{"formula": "Cr", "sg": "Im-3m, No. 229", "case": "neutral Cr_i, 32-atom cell", "xc": "HSEsol", "electronic density of states near the Fermi level (within about 0.4 eV) [states/eV per atom]": 0.484}
{"formula": "Pt4Pd5In4", "sg": "P-1", "case": "Pb substituting for In (site 2 of 2), 1 in 8", "xc": "AM05", "electronic density of states near the Fermi level (within about 0.4 eV) [states/eV per atom]": 0.465}
{"formula": "Ta3Ru", "sg": "P4/mmm, No. 123", "xc": "LDA", "electronic density of states near the Fermi level (within about 0.4 eV) [states/eV per atom]": 0.587}
{"formula": "TiMoCu", "sg": "P4/nmm, No. 129", "case": "Hf_Ti, 1 in 8", "xc": "HSE06", "electronic density of states near the Fermi level (within about 0.4 eV) [states/eV per atom]": 0.396}
{"formula": "In3GaP2Sb2", "sg": "R3m, No. 160", "case": "neutral Ga_In (next to 4 P), 32-atom cell", "xc": "PBEsol", "electronic density of states near the Fermi level (within about 0.4 eV) [states/eV per atom]": 0.057}
{"formula": "Ba3In4Ge2", "sg": "C2/m, No. 12", "case": "neutral V_In (next to 1 Ge and 2 In), 27-atom cell", "xc": "r²SCAN", "electronic density of states near the Fermi level (within about 0.4 eV) [states/eV per atom]": 0.338}
{"formula": "Pd5Sn2", "sg": "C2/c, No. 15", "case": "In_Sn, 1 in 8", "xc": "HSE06", "electronic density of states near the Fermi level (within about 0.4 eV) [states/eV per atom]": 0.281}
{"formula": "SrAl12", "sg": "C2/m, No. 12", "case": "Ga_Al (site 3 of 3), 1 in 24", "xc": "HSE06", "electronic density of states near the Fermi level (within about 0.4 eV) [states/eV per atom]": 0.362}
{"formula": "La3Zn2Ga", "sg": "P4/mmm, No. 123", "case": "Li_Zn, 1 in 8", "xc": "r²SCAN", "electronic density of states near the Fermi level (within about 0.4 eV) [states/eV per atom]": 0.866}
{"formula": "D03 Fe3Ga", "xc": "r²SCAN", "electronic density of states near the Fermi level (within about 0.4 eV) [states/eV per atom]": 0.746, "spin polarization around the Fermi energy [%]": -55.65, "max. atomic spin moment ms [μ_B]": 2.719, "lab value": "ordered moment 2.5 μB (for Fe)"}
{"formula": "LaFeO3", "sg": "Pnma, No. 62", "xc": "PBEsol", "electronic density of states near the Fermi level (within about 0.4 eV) [states/eV per atom]": 0.558, "spin polarization around the Fermi energy [%]": -63.10, "max. atomic spin moment ms [μ_B]": 2.413, "lab value": "ordered moment 4.4 μB (for Fe, 110 K, neutron powder diffraction)"}
{"formula": "D019 MoIr3", "case": "Nb_Mo, 25% Nb", "xc": "r²SCAN", "electronic density of states near the Fermi level (within about 0.4 eV) [states/eV per atom]": 0.543}